Simulation summary

Q: What does AFQMC on cohesion (with the RPA's size correction) give for Ag$_{2}$ZrTeO$_{6}$ (R$\bar{3}$)?
A: The AFQMC cohesive energy is 4.703 eV/atom and the correlation share of E$_{coh}$ is 48 %.

Q: What does r2SCAN+rVV10 give for LiHC2O2 (P21/c)?
A: The E$_{f}$ is -1.10 eV/atom.

Task: estimate the HSE06 hybrid DFT result for Ga$_{3}$SiCN$_{3}$ (Pmn2$_{1}$).
Answer: calculated direct gap E$_{g}$^dir 3.47 eV

Q: What does HSE06 hybrid DFT give for Li$_{2}$HfWO$_{6}$ (R3)?
A: The calculated direct gap E$_{g}$^dir is 4.75 eV and the calculated band gap in the presence of spin-orbit coupling is 4.53 eV.

Task: estimate the HSE06 hybrid DFT result for Rb$_{6}$MgBr$_{8}$ (Fm$\bar{3}$m).
Answer: calculated direct gap E$_{g}$^dir 5.18 eV

Task: estimate the r2SCAN+rVV10 result for LiRh$_{2}$Bi (Fm$\bar{3}$m).
Answer: E$_{f}$ -0.29 eV/atom

Task: estimate the r2SCAN meta-GGA result for the (0001) surface of Sc3Sn (P63/mmc).
Answer: work function Φ 3.70 eV

Task: estimate the r2SCAN+U result for Sc$_{7}$V$_{9}$O$_{24}$ (P1) (remark: the magnetic order is undecided).
Answer: magnetization M 0.45 μ_B/atom

Q: What does r2SCAN meta-GGA give for the (110) facet of SrLa$_{2}$Te$_{4}$ (I$\bar{4}$2d)?
A: The surface energy is 0.54 J/m2.

Q: What does HSE06 hybrid DFT give for YAg$_{3}$P$_{2}$S$_{8}$ (C2/c)?
A: The calculated direct gap E$_{g}$^dir is 3.10 eV, the crystal density is 3.82 g/cm³ and the decomposition energy ΔE$_{d}$ (compound minus competing phases) is 2 meV atom⁻¹.

Q: What does r2SCAN meta-GGA give for chalcopyrite silver aluminium diselenide?
A: The shear modulus G is 18 GPa and the Young's modulus of elasticity is 48 GPa.

Q: What does r2SCAN+U give for stoiberite (Cu$_{5}$V$_{2}$O$_{10}$)?
A: The calculated band gap is 1.45 eV.
Experiment gives Cu5V2O10 (P21/c) a band gap of 2.03 eV (film, spectroscopic ellipsometry).

Q: What does DFT (PBEsol) give for ScZr$_{3}$N$_{4}$ (Pm$\bar{3}$m)?
A: The bulk modulus K is 258 GPa.

Task: estimate the r2SCAN meta-GGA result for Cs$_{2}$CuMnCl$_{6}$ (I4/mmm).
Answer: cell volume per atom 26.3 Å3/atom

Q: What does r2SCAN meta-GGA give for the (103) facet of Ag$_{2}$HgGeSe$_{4}$ (I$\bar{4}$2m)?
A: The surface energy is 0.30 J/m2.

Task: estimate the HSE06 hybrid DFT result for ZnCN2 (I-42d).
Answer: magnetization M 0.00 μ_B/atom

Q: What does r2SCAN with independent particles and HSE06's gap, at 589 nm give for Cs$_{2}$Hg$_{3}$I$_{8}$ (Cm) (gap: HSE06, wavelength: 589, thickness: 500)?
A: The refractive index n at 589 nm (below the direct band gap) is 2.16 and the birefringence Δn at 589 nm for a photon energy below the direct gap is 0.127.

Q: What does r2SCAN meta-GGA give for the (110) facet of potassium bromide (Pm$\bar{3}$m)?
A: The surface energy is 0.20 J/m2.

Q: What does r2SCAN meta-GGA give for cubic Laves phase LaRh$_{2}$?
A: The E$_{f}$ is -0.73 eV/atom.

Q: What does r2SCAN meta-GGA give for the (10$\bar{1}$2) facet of LaAlSi$_{2}$ (P$\bar{3}$m1)?
A: The surface energy is 0.78 J/m2.

Q: What does r2SCAN+rVV10 give for the (001) facet of CuAuSn (I4/mmm)?
A: The work function Φ is 4.69 eV.

Task: estimate the r2SCAN meta-GGA result for the (0001) facet of Ti$_{8}$C$_{3}$N$_{2}$ (R$\bar{3}$m).
Answer: work function Φ 4.68 eV

Task: estimate the r2SCAN meta-GGA result for Rh$_{3}$Ga (I4/mmm).
Answer: crystal density 11.43 g/cm³, decomposition energy ΔE$_{d}$ (compound minus competing phases) 14 meV atom⁻¹, cohesion energy 5.14 eV/atom and DOS at the Fermi level 0.58 per eV per atom

Q: What does r2SCAN+rVV10 give for BaGdCl$_{5}$ (C2/c)?
A: The bulk modulus K is 45 GPa.